## YFe3 (R-3m, No. 166)
optB86b-vdW results
m_spin(Y): 0.26 μB
m_spin(Fe): 2.12 μB
measured: ordered moment = 1.77 μB (polycrystal, for Fe, 2 K, mean over Fe sites)

## hcp yttrium (P6_3/mmc, No. 194)
DFT (LDA) results
m_spin(Y): 0.00 μB

## C15 YFe2
MS2 results
m_spin(Y): 0.33 μB
m_spin(Fe): 2.12 μB
measured: ordered moment = 1.77 μB (cubic, for Fe, from net magnetization and neutron Y moment)

## Y2Fe14B (P4_2/mnm, No. 136)
revPBE results
m_spin(Y): 0.26 μB
m_spin(Fe): 2.78 μB
m_spin(B): 0.17 μB
measured: ordered moment = 2.4 μB (for Fe, 8j1 site, neutron diffraction)